DFT results

| crystal | symmetry | system | measured | method | remark | result |
|---|---|---|---|---|---|---|
| CuGaCr2Se6 (copper gallium chromium selenide) | R3, no. 146 | - | - | hybrid DFT (HSE06) | - | net magnetization 0.45 μB/atom |
| α-cristobalite GeO2 | P41212 | -1.6% biaxial strain in the (110) plane | unstrained GeO2 (rutile, P42/mnm): band gap 4.68 eV (10 K, optical absorption) | HSE06@PBE | - | computed energy band gap 5.29 eV |
| WMo2CrN4 (tungsten molybdenum chromium nitride) | P3m1, no. 156 | - | - | PET-OMat-S (machine-learned potential) | - | volume 9.7 Å³ per atom |
| NaAuRe2O8 | I-4 | - | - | DFT (r2SCAN) | - | volume 13.9 Å³ per atom |
| TiTaC2 | R-3m | +1.5% biaxial strain in the (0001) plane | - | DFT-PBE | - | electronic density of states near the Fermi level (within about 0.2 eV) 0.295 states/eV per atom; avg. Fermi velocity v_F 6.633 10⁵ m/s |
| Nb3Ta3CN5 | Cm, no. 8 | +0.8% equibiaxial strain in (001) | - | DFT-PBEsol | - | maximum first-shell bond length around nitrogen 2.234 Å; (001) out-of-plane strain -0.528 % |
| Co5AgF12 (cobalt silver fluoride) | Cmmm, no. 65 | - | - | PBE+U | - | E_f -2.20 eV atom⁻¹ |
| SnO (tin oxide) | - | free-standing 2D crystal | - | DFT-PBEsol | - | ionization energy 5.41 eV |
| intermetallic Fe3Co2Ni7 | P-4m2, no. 115 | +1.2% equibiaxial strain in (001) | - | PW91 | - | electronic density of states near the Fermi level (within about 0.4 eV) 0.735 states/eV per atom; spin polarization P close to the Fermi level -54.15 %; maximum local spin moment 2.871 μ_B |
| AuNiPdSn | P3m1 | -3% biaxial strain in the (11-20) plane | - | DFT-PBEsol | - | volume 17.4 Å³ per atom |
| In2MoO6 (indium molybdenum oxide) | P-31m, no. 162 | - | - | PET-OMat-S (machine-learned potential) | - | Hill-averaged shear modulus G_H 85.04 GPa; polycrystalline Young's modulus (Hill) 219.7 GPa; C11 295.2 GPa; C12 131.0 GPa; C13 126.3 GPa; C33 233.6 GPa |
| SnTiS2Se2 | P2/m | - | - | PBE+D3(BJ) | - | avg. NN distance at the Ti site (6 neighbors) 2.530 Å |
| ordered Mg0.75Zn0.25O | P4/mmm, no. 123 | ε_[001] = -1.2%, uniaxial | - | PET-OMat-S (machine-learned potential) | - | volume 9.7 Å³ per atom |
| FePb2TaO6 (iron lead tantalum oxide) | Fm-3m, no. 225 | - | - | DFT (r2SCAN) | doubtful: it includes the strain energy of another functional's geometry | E_f -2.06 eV atom⁻¹ |
| SnZnO2 | P4mm | - | - | DFT (LDA) | - | volume 15.8 Å³ per atom |
| intermetallic CoPtCu2 | Cmmm, no. 65 | - | - | DFT (LDA) | - | net magnetization 0.50 μB/atom |
| trigonal Se | - | - | C33 74.1 GPa, C44 18.3 GPa (at room temperature, on a single crystal), Poisson's ratio 0.27 (trigonal, isotropic value calculated from elastic data) | DFT-PBEsol | doubtful: it relaxed to a cell whose proportions differ from the given one's by over 8% | C33 104.0 GPa; C44 38.90 GPa; Hill-averaged Poisson ratio 0.221 |
| Na3CuCl4 (sodium copper chloride) | P-43m, no. 215 | - | - | MACE-MPA-0 (machine-learned potential) | - | E_f -1.50 eV atom⁻¹ |
| MoSSe | - | free-standing 2D crystal | - | DFT-PBEsol | - | minimum optical phonon frequency ω_min at the Γ point (imaginary modes negative) 206.7 1/cm |
| Sr2VSnS6 (strontium vanadium tin sulfide) | P-3m1, no. 164 | - | - | MACE-MPA-0 (machine-learned potential) | - | C11 47.75 GPa; C12 29.84 GPa; C13 16.79 GPa; C33 56.95 GPa; C44 -23.20 GPa |
| ZrTaAlC (zirconium tantalum aluminum carbide) | P-3m1, no. 164 | - | - | DFT-PBE | doubtful: it includes the strain energy of another functional's geometry | E_f -0.63 eV atom⁻¹ |
| Bi | P4/nmm, no. 129 | external pressure of 2 GPa | Bi (R-3m) at ambient pressure: volume 35.38 Å³/atom (diffraction) | DFT-PBEsol | doubtful: the cell may not be fully relaxed | volume 32.1 Å³ per atom |
| Ag2AlBZrO6 | R3m, no. 160 | - | - | DFT-PBE | without LO-TO splitting | highest optical phonon frequency at Γ 1120 1/cm |
| Mg5CuO6 | C2/m | - | - | DFT-PBE | doubtful | electronic density of states near the Fermi level (within about 0.4 eV) 0.220 states/eV per atom; spin polarization P close to the Fermi level -86.22 % |
| Pb2ZrTiO6 | Pmm2 | +1% biaxial strain in the (010) plane | - | DFT-PBE | - | volume 14.5 Å³ per atom |
| PtP2 (platinum phosphide) | C2/c, no. 15 | - | - | DFT (r2SCAN) | - | minimum optical phonon frequency ω_min at the Γ point (imaginary modes negative) 103.1 1/cm |
| InBAsSb | R3m, no. 160 | - | - | DFT (r2SCAN) | doubtful: the gap is so narrow that the bands may be inverted | hole effective mass m_h* harmonically averaged over directions 0.082 mₑ |
| NaCoZrF7 | Cmcm | - | - | PBE+U | - | maximum local spin moment 2.800 μ_B |
| Cr3CuZn4 | Im-3m | - | - | DFT-PBEsol | - | volume 13.1 Å³ per atom |
| intermetallic CrNi6Al | P4/mmm, no. 123 | - | - | MACE-MPA-0 (machine-learned potential) | - | C44 136.1 GPa; Hill-averaged Poisson ratio 0.271; longitudinal wave velocity of the polycrystalline aggregate 6.294 km/s; polycrystalline shear wave velocity 3.530 km/s; Θ_D (elastic) 523.0 K |
| Ga4P2AsSb | R3m, no. 160 | - | - | MACE-MPA-0 (machine-learned potential) | without LO-TO splitting | highest optical phonon frequency at Γ 350 1/cm |
| GaAlAsSb | R3m | at 1 GPa | - | TASK | - | computed minimum vertical band gap 1.677 eV |